Br1 H1 I1 Y1 [P6<sub>3</sub>mc, #186], Cl dopant on a Br site (Cl<sub>Br</sub>), site fraction 1/8 / HSEsol / calculated largest energy gap near the Fermi level: 3.958 eV / calculated E<sub>LUMO</sub> − E<sub>HOMO</sub>: 3.958 eV
Ge4 Si3 [Imm2, #44] / DFT-PBEsol / calculated largest energy gap near the Fermi level: 0.314 eV / calculated E<sub>LUMO</sub> − E<sub>HOMO</sub>: 0.314 eV
Cu2 Ga1 In1 O4 [P-3m1, #164], neutral vacancy on the Cu sublattice (V<sub>Cu</sub>), calculated in a cell of 32 atoms / DFT-r2SCAN / calculated largest energy gap near the Fermi level: 1.232 eV / calculated E<sub>LUMO</sub> − E<sub>HOMO</sub>: 0.000 eV
kesterite copper zinc tin sulphide, Na dopant on a Cu site (Na<sub>Cu</sub>) (site 2 of 2), site fraction 1/8 / evGW0@r2SCAN / calculated largest energy gap near the Fermi level: 0.716 eV / calculated E<sub>LUMO</sub> − E<sub>HOMO</sub>: 0.716 eV
Ag2 Cl4 Zn1 [I-4, #82], neutral vacancy on the Cl sublattice (V<sub>Cl</sub>), calculated in a cell of 35 atoms / DFT-r2SCAN / calculated largest energy gap near the Fermi level: 1.808 eV / calculated E<sub>LUMO</sub> − E<sub>HOMO</sub>: 0.411 eV
w-indium mononitride, Mn dopant on an In site (Mn<sub>In</sub>), site fraction 1/18 / DFT-r2SCAN / calculated largest energy gap near the Fermi level: 0.334 eV / calculated E<sub>LUMO</sub> − E<sub>HOMO</sub>: 0.000 eV [observed: undoped InN (P63mc): band gap 0.7 eV (photoluminescence)]
Ga1 S6 Y3 [Cmc2<sub>1</sub>, #36] / DFT-HSE06 / calculated largest energy gap near the Fermi level: 3.092 eV / calculated E<sub>LUMO</sub> − E<sub>HOMO</sub>: 3.092 eV [observed: band gap 2.88 eV (powder, optical absorption edge)]
NaSrBO3 [P21/c], neutral B vacancy, 48-atom cell / DFT-HSE06 (remark: doubtful) / calculated largest energy gap near the Fermi level: 2.270 eV
Ge1 Si2 [P2/m, #10], Al dopant on a Si site (Al<sub>Si</sub>) (next to 2 Ge and 2 Si), site fraction 1/16 / DFT (LDA) / calculated largest energy gap near the Fermi level: 0.238 eV / calculated E<sub>LUMO</sub> − E<sub>HOMO</sub>: 0.000 eV
As4 Cd2 Ge1 [Pnma, #62] / r2SCANh / calculated largest energy gap near the Fermi level: 0.801 eV / calculated E<sub>LUMO</sub> − E<sub>HOMO</sub>: 0.801 eV
CdHg2Te3 [Pm], Zn substituting for Cd (site 1 of 2), 1 in 4 / DFT-HSE06 / calculated largest energy gap near the Fermi level: 0.426 eV / calculated E<sub>LUMO</sub> − E<sub>HOMO</sub>: 0.426 eV
w-boron nitride [P6<sub>3</sub>mc, #186] / mTASK / calculated largest energy gap near the Fermi level: 6.596 eV / calculated E<sub>LUMO</sub> − E<sub>HOMO</sub>: 6.596 eV [observed: BN (phase not stated): band gap 6.4 eV (300 K, indirect)]
B1 Ga1 P1 Sb1 [P3m1, #156] / DFT-PBEsol / calculated largest energy gap near the Fermi level: 0.566 eV / calculated E<sub>LUMO</sub> − E<sub>HOMO</sub>: 0.566 eV
Mg3 S4 Se2 Zn3 [P3m1, #156], Sb dopant on a Zn site (Sb<sub>Zn</sub>) (site 2 of 3), site fraction 1/12 / DFT-HSE06 / calculated largest energy gap near the Fermi level: 1.042 eV / calculated E<sub>LUMO</sub> − E<sub>HOMO</sub>: 1.042 eV / total spin moment per cell: 1 μB / maximum local spin moment: 0.489 μB
Be1 Pb1 S8 Zn6 [Cm, #8] / DFT-PBEsol / calculated largest energy gap near the Fermi level: 0.791 eV / calculated E<sub>LUMO</sub> − E<sub>HOMO</sub>: 0.791 eV
As2 Cs1 Cu2 Rb3 [Pm, #6], neutral vacancy on the Rb sublattice (V<sub>Rb</sub>) (next to 4 As, 2 Cs, 4 Cu and 5 Rb), calculated in a cell of 32 atoms / DFT-PBEsol (remark: doubtful: the moment doesn't fit the electron count, so bands are partly filled on this k-mesh) / calculated largest energy gap near the Fermi level: 0.947 eV / calculated E<sub>LUMO</sub> − E<sub>HOMO</sub>: 0.000 eV
Cd5 S6 Zn1 [Pm, #6], neutral vacancy on the Cd sublattice (V<sub>Cd</sub>) (site 2 of 5), calculated in a cell of 24 atoms / DFT-HSE06 / calculated largest energy gap near the Fermi level: 1.689 eV / calculated E<sub>LUMO</sub> − E<sub>HOMO</sub>: 0.000 eV / total spin moment per cell: 2 μB / maximum local spin moment: 0.341 μB
spinel magnesium orthogermanate, H dopant on an O site (H<sub>O</sub>), site fraction 1/32 / TASK / calculated largest energy gap near the Fermi level: 2.733 eV / calculated E<sub>LUMO</sub> − E<sub>HOMO</sub>: 1.846 eV [observed: Mg2GeO4 (spinel, Fd-3m): optical gap 5.1 eV (film, spectroscopic ellipsometry)]
Au2 K1 Rb1 S2 [Amm2, #38], As dopant on a S site (As<sub>S</sub>) (6-fold site), site fraction 1/8 / SOGGA (remark: doubtful: it relaxed to a cell whose proportions differ from the given one's by over 8%) / calculated largest energy gap near the Fermi level: 1.213 eV / calculated E<sub>LUMO</sub> − E<sub>HOMO</sub>: 0.098 eV
portlandite (CaH<sub>2</sub>O<sub>2</sub>), neutral vacancy on the O sublattice (V<sub>O</sub>), calculated in a cell of 45 atoms / HSE06+D3(BJ) / calculated largest energy gap near the Fermi level: 5.745 eV / calculated E<sub>LUMO</sub> − E<sub>HOMO</sub>: 5.745 eV
Bi2 O6 Sr1 [P-31m, #162] / r2SCAN+D3(BJ) / calculated largest energy gap near the Fermi level: 1.801 eV / calculated E<sub>LUMO</sub> − E<sub>HOMO</sub>: 1.801 eV [observed: optical gap 2.0 eV (diffuse reflectance)]
ordered Sn<sub>0.5</sub>Ge<sub>0.5</sub>Te [Cm, #8], neutral Sn-on-Ge antisite (Sn<sub>Ge</sub>) (site 3 of 4), calculated in a cell of 48 atoms / DFT-HSE06 / calculated largest energy gap near the Fermi level: 0.442 eV / calculated E<sub>LUMO</sub> − E<sub>HOMO</sub>: 0.442 eV
bismuth tetratitanate [P-1, #2] / DFT-HSE06 / calculated largest energy gap near the Fermi level: 3.569 eV / calculated E<sub>LUMO</sub> − E<sub>HOMO</sub>: 3.569 eV [observed: Bi2Ti4O11 (monoclinic, C2/c): optical gap 3.24 eV (powder, UV-Vis diffuse reflectance)]
B2 Cu1 O5 Ra1 [C2, #5] / RS-DDH (remark: doubtful) / calculated largest energy gap near the Fermi level: 4.575 eV
As2 Ba2 Mn2 O1 [C2/m, #12], Cl dopant on an O site (Cl<sub>O</sub>), site fraction 1/4 / DFT-HSE06 / calculated largest energy gap near the Fermi level: 1.550 eV / calculated E<sub>LUMO</sub> − E<sub>HOMO</sub>: 0.000 eV
F6 Ge1 Hg1 [R-3, #148], neutral Ge-on-Hg antisite (Ge<sub>Hg</sub>), calculated in a cell of 32 atoms / DFT-HSE06 / calculated largest energy gap near the Fermi level: 3.832 eV / calculated E<sub>LUMO</sub> − E<sub>HOMO</sub>: 3.832 eV
Au1 Se3 Sr1 Y1 [Cmcm, #63], Lu dopant on an Y site (Lu<sub>Y</sub>), 16.7% Lu doping / DFT-HSE06 / calculated largest energy gap near the Fermi level: 2.016 eV / calculated E<sub>LUMO</sub> − E<sub>HOMO</sub>: 2.016 eV
S3 Se2 Te3 Zn8 [Pm, #6] / DFT-PBEsol / calculated largest energy gap near the Fermi level: 0.820 eV / calculated E<sub>LUMO</sub> − E<sub>HOMO</sub>: 0.820 eV
ZrO2 [Pca21] / DFT (LDA) / calculated largest energy gap near the Fermi level: 3.768 eV / calculated E<sub>LUMO</sub> − E<sub>HOMO</sub>: 3.768 eV [observed: ZrO2 (P21/c): band gap 5.5 eV]
tetragonal germanium(IV) oxide, Rh dopant on a Ge site (Rh<sub>Ge</sub>), site fraction 1/16 / DFT-HSE06 (remark: doubtful) / calculated largest energy gap near the Fermi level: 1.862 eV [observed: undoped GeO2 (rutile, P42/mnm): band gap 4.6 eV]
rhombohedral KNbO3 [R3m] / DFT-HSE06 / calculated largest energy gap near the Fermi level: 3.499 eV / calculated E<sub>LUMO</sub> − E<sub>HOMO</sub>: 3.499 eV
Pt1 Se1 [P4<sub>2</sub>/m, #84] / DFT-HSE06 / calculated largest energy gap near the Fermi level: 0.931 eV / calculated E<sub>LUMO</sub> − E<sub>HOMO</sub>: 0.931 eV